Computed values

| Crystal | Space group | Case | experiment | Theory | Remark | Result |
|---|---|---|---|---|---|---|
| cubic La₂W₃O₁₂ | Ia-3d | - | - | r²SCAN0 | - | high-frequency dielectric constant ε∞ 2.54; min ω_opt(Γ) 14 1/cm; highest zone-centre vibrational frequency including the LO shift 1027 1/cm |
| half-Heusler ScAuSn | F-43m | - | volume = 22.04 Å³/atom (diffraction) | DFT-r2SCAN | - | mean atomic volume 22.5 Å3/atom |
| orthorhombic FePdPtTiO₆ | Cccm | - | - | r²SCAN+U | - | modulus of elasticity in shear 62 GPa; Young's modulus of elasticity 168 GPa |
| CaY3O2N2 | R-3m | - | - | DFT-r2SCAN | - | reflectance contrast between polarisations at 633 nm 13 points; imaginary part of the interband dielectric function averaged over 800–2500 nm 10.0; mean absorption cross section per unit volume of a small sphere in water at wavelengths from 700 to 1350 nm 31.5 μm² per μm³; mean absorption cross section per unit volume of a small sphere in water at wavelengths from 400 to 700 nm 14.9 μm² per μm³ |
| Mg4P6N12Te | R3m | (40-41) surface | - | DFT-r2SCAN | may be polar | surface energy γ 1.82 J/m2 |
| monoclinic Y₄Sb₃O₁₂(AsO₄) | C2 | - | - | DFT-r2SCAN | - | bulk modulus 147 GPa |
| monoclinic Sn₅O₆ | P2₁/c | - | - | HSE06+D3 | - | magnetic moment per atom 0.00 Bohr magnetons per atom |
| HgAl2BiSbTe | Cm | - | - | r²SCANh | - | ΔEf -0.18 eV per atom |